Simulation summary

C4 K2 N4 Zn1 (Fd-3m, No. 227)
functional: HSE
lattice constant a: 12.637 Å
measured: a = 12.57 Å (H1_1 (spinel type), diffraction)

gamma′-Ni3Al
functional: revPBE+D3
magnetic moment: 0.2 μB per atom
measured: saturation moment per atom 0.0575 μB (L12)

In(OH)3 (R-3), on the r2SCAN structure
functional: CAM-B3LYP
calculated band gap: 7.7 eV
measured: In(OH)3 (Im-3): band gap 5.17 eV

NdB4 (P4/mbm)
functional: BLYP
volume: 11 Å³ per atom
measured: volume 10.56 Å³/atom (diffraction)

Fe3Al (Fm-3m)
functional: r²SCANh
magnetic moment: 2.0 μB per atom
measured: saturation moment per atom 1.3 μB

Ba2BiInSe5 (Cmc21), on the r2SCAN+rVV10 structure
functional: DD-RSH-CAM with spin-orbit coupling
calculated band gap: 1.9 eV
measured: band gap 1.4 eV

Heusler Co2MnSi
functional: revPBE
volume: 11 Å³ per atom
measured: volume 11.09 Å³/atom (diffraction)

chalcopyrite CuGaSe2 (I-42d)
functional: PBEsol, Reuss's bound at 300 K, on the crystal relaxed again in that
bulk modulus: 68 GPa
measured: bulk modulus 71 GPa (chalcopyrite)

orthorhombic Ag2SO4
functional: rVV10
volume: 14 Å³ per atom
measured: volume 13.40 Å³/atom (diffraction)

K3Ta2AsS11 (Cc)
functional: revPBE+D3
formation energy: -0.9 eV per atom

rock-salt TiN
functional: r²SCAN+rVV10
formation energy: -2.0 eV per atom
measured: formation enthalpy -334 kJ/mol

antifluorite Na2S
functional: SCAN
bulk modulus: 33 GPa
measured: bulk modulus 49.4 GPa (antifluorite)

Mn3 Sn1 (P6_3/mmc, No. 194)
functional: rVV10
formation energy: 0.1 eV per atom

rock-salt RbBr (Fm-3m, No. 225)
functional: r²SCAN+D3
electronic permittivity: 2.44
measured: electronic permittivity 2.33

C15 ZrV2 (Fd-3m)
functional: revPBE+D3
magnetic moment: 0.0 μB per atom

V5Ge3 (I4/mcm)
functional: PBE+D3
spin moment of V: 0.00 μB